Compound	Symmetry	Method	Volume [Å³/atom]	measured
In4AsSb3	P-43m, #215	PBEsol	33	-
Ga3PAsSb	P3m1, #156	SevenNet-l3i5 (machine-learned potential)	24	-
L12 AuCu3	Pm-3m, #221	PBEsol	13	volume 13.08 Å³/atom (diffraction)
beta-indium monoselenide	P6_3/mmc, #194	PBE+D3(BJ)	30	-
ReMoO6	P4/mmm, #123	PBE	14	-
HfTiC2	Pmmn, #59	PET-OMAD-S (machine-learned potential)	11	-
cubic cesium tin trichloride	-	PBEsol	33	volume 33.35 Å³/atom (diffraction)
Nb2CN	P3m1, #156	PET-OMat-S (machine-learned potential)	14	-
Na2CuF4	P2_1/c, #14	MACE-MPA-0 (machine-learned potential)	13	volume 12.26 Å³/atom (diffraction)
YSc4Al3N8	Pm, #6	PBEsol	11	-
InGa2Al2Sb5	R3m, #160	PET-OMat-S+D3(BJ) (machine-learned potential)	30	-
Ti2Ta2NbVSi12	C2, #5	PET-MAD-S 1.6 (machine-learned potential)	14	-
orthorhombic perovskite lanthanum gallate	-	PBEsol	12	volume 11.78 Å³/atom (diffraction)
Fe3CoPtNi	P3m1, #156	PET-OMat-S (machine-learned potential)	12	-
Hf2TaGe4Si2	C222	rev-vdW-DF2	17	-
B82-Zr2Al	-	PET-OMat-S (machine-learned potential)	21	-